{"formula": "monoclinic PbAs2Po4", "sg": "C2/m, #12", "xc": "r²SCAN+rVV10", "B_0 [GPa]": 29}
{"formula": "TlBiS2", "sg": "R-3m", "xc": "optB86b-vdW", "theoretical density [g cm⁻³]": 7.35, "energy above the convex hull of competing phases [meV atom⁻¹]": -29}
{"formula": "monoclinic MgAl4Te7", "sg": "P21, #4", "xc": "HSEsol", "E_form [eV/atom]": -0.58}
{"formula": "spinel MgGa2O4", "sg": "Fd-3m, #227", "case": "(3 1 1) slab", "xc": "DFT-r2SCAN", "remark": "may be polar", "specific surface energy [J m⁻²]": 1.66}
{"formula": "HfSn3O8", "sg": "P2/m", "case": "(201) surface", "xc": "DFT-r2SCAN", "specific surface energy [J m⁻²]": 1.43}
{"formula": "Y2AsN", "sg": "R-3m", "xc": "DFT-r2SCAN", "total magnetic moment per atom [μ_B/atom]": 0.00}
{"formula": "L10 NiCu", "xc": "r²SCAN, at 300 K with vibrations", "r2SCAN volume at room temperature including vibrational effects [Å3/atom]": 11.04}
{"formula": "monoclinic Ag2In4Se7", "sg": "C2, #5", "xc": "r²SCAN+rVV10", "total magnetic moment per atom [μ_B/atom]": 0.00}
{"formula": "orthorhombic Cs2Te3", "sg": "Immm, #71", "xc": "DFT-HSE06", "theoretical energy band gap [eV]": 1.28}
{"formula": "triclinic Mg2Ti3O8", "sg": "P-1, #2", "case": "(2 1 1) slab", "xc": "DFT-r2SCAN", "specific surface energy [J m⁻²]": 1.17}
{"formula": "monoclinic Zn2Ni3O8", "sg": "C2/m, #12", "xc": "r²SCAN's bands fitted to HSE06's (with spin-orbit coupling)", "energy gap E_g of the band structure used, at the HSE06+SOC level [eV]": 2.32}
{"formula": "tetragonal HgIn2Te4", "sg": "P-42c, #112", "case": "temperature: 300", "xc": "derived from AMSET without the carriers' screening of phonons (r²SCAN's bands fitted to HSE06's, with spin-orbit coupling), and from the phonons' Boltzmann equation (r²SCAN+rVV10)", "peak p-type ZT at 600 K with the lattice thermal conductivity scaled from 300 K": 0.76}
{"formula": "MgZn3", "sg": "Pm-3m", "xc": "DFT-PBEsol", "total magnetic moment per atom [μ_B/atom]": 0.00}
{"formula": "orthorhombic Cs2Au3", "sg": "Immm, #71", "case": "(0 1 3) slab", "xc": "r²SCAN+rVV10", "specific surface energy [J m⁻²]": 0.53}
{"formula": "Hf2Ti3NbC2N4", "sg": "P-3m1", "xc": "DFT-PBEsol", "shear modulus [GPa]": 189, "modulus of elasticity in tension [GPa]": 463}
{"formula": "orthorhombic Gd2O3", "sg": "Pnma, #62", "experiment": "Gd2O3 (Ia-3): bulk modulus 125 GPa (powder, equation of state)", "xc": "DFT-r2SCAN", "B_0 [GPa]": 144}
{"formula": "cubic CaY3CO3", "sg": "Pm-3m, #221", "xc": "DFT-r2SCAN", "E_form [eV/atom]": -2.60}
{"formula": "monoclinic SrLaNbVO6", "sg": "Pc, #7", "xc": "r²SCAN+U", "total magnetic moment per atom [μ_B/atom]": 0.00}
{"formula": "orthorhombic SrBi4Ta2O11Te", "sg": "Pmc21, #26", "case": "(1 0 0) slab", "xc": "DFT-r2SCAN", "ionization potential [eV]": 5.49}
{"formula": "NaC3", "sg": "P-3m1", "xc": "r²SCAN+rVV10", "E_form [eV/atom]": 0.02}
{"formula": "fluorite-type TiH2", "experiment": "formation enthalpy -144 kJ/mol (cubic, 298 K)", "xc": "DFT-r2SCAN", "E_form [eV/atom]": -0.54}
{"formula": "tetragonal LiAgGa2Se4", "sg": "I-4, #82", "case": "(1 1 0) slab", "xc": "r²SCAN+rVV10", "specific surface energy [J m⁻²]": 0.52}
{"formula": "monoclinic Pt3IrS8", "sg": "P2/m, #10", "case": "temperature: 300", "xc": "DFT-HSE06", "highest principal lattice thermal conductivity at room temperature from the Peierls–Boltzmann equation with the HSE06 hybrid functional [W/m·K]": 89.41, "Tr(κ_L)/3 of the isotope-pure crystal at room temperature from the phonon Boltzmann equation with HSE06 [W/m·K]": 42.73, "fractional four-phonon scattering rate Γ_4/Γ_tot of heat-carrying phonons at room temperature from the HSE06 Boltzmann transport equation (BTE) [%]": 6.1, "phonon mean free path at 50% cumulative lattice thermal conductivity at room temperature (BTE, HSE06) [nm]": 171.8, "a-axis lattice thermal conductivity at room temperature (BTE, HSE06) [W/m·K]": 28.82, "phononic thermal conductivity κ_ph parallel to the crystallographic b axis at room temperature from the BTE at the HSE06 level [W/m·K]": 89.41}
{"formula": "cubic ordered BaTa0.5Nb0.5O3", "sg": "Fm-3m, #225", "xc": "r²SCAN+rVV10", "shear modulus [GPa]": 100, "modulus of elasticity in tension [GPa]": 256}
{"formula": "TiMn2", "sg": "P63/mmc", "xc": "DFT-r2SCAN", "chroma in the L*a*b* color space": 3, "CIELAB lightness": 79, "a*": 2, "b*": 2, "minimum principal-axis plasma energy ħω_p,min [eV]": 1.15, "intermediate-to-maximum principal plasma frequency ratio": 0.71}
{"formula": "tetragonal Li2Nb2Rh2TlIn", "sg": "P-4m2, #115", "case": "start: r²SCAN", "xc": "GW (G0W0 from r²SCAN)", "theoretical energy band gap [eV]": 0.90}
{"formula": "Ni4Ru2Rh", "sg": "I4/mmm", "case": "gap: HSE06, wavelength: 365, period: 100, width: 30, height: 150", "xc": "an index that was given by hand", "remark": "with an index that was given by hand", "wire-grid polarisation extinction ratio for 365 nm light [dB]": 43.4, "transmission of the wire grid at 365 nm [%]": 62, "refractive index n of the film at 365 nm": 3.49, "film extinction coefficient at 365 nm": 2.86}
{"formula": "CdZn3Sb8", "sg": "P21", "xc": "r²SCAN+rVV10", "E_form [eV/atom]": -0.03}
{"formula": "CdSnP2 chalcopyrite", "xc": "DD-r²SCANH with spin-orbit coupling", "difference between the lowest direct and fundamental band gaps (E_dir − E_g) in DD-r2SCANH [eV]": 0.00}
{"formula": "orthorhombic Hf7Cu10", "sg": "Cmce, #64", "xc": "DFT-r2SCAN", "E_form [eV/atom]": -0.19}
{"formula": "trigonal MoBSe3", "sg": "P-3m1, #164", "xc": "DD-r²SCANH with spin-orbit coupling", "theoretical energy band gap [eV]": 1.57}
{"formula": "ScCoB4", "sg": "Cmmm", "case": "spin-orbit: if heavy", "xc": "isotropic Eliashberg theory in r²SCAN", "T_c (iso. Eliashberg, r2SCAN, incl. any SOC correction) [K]": 0.0}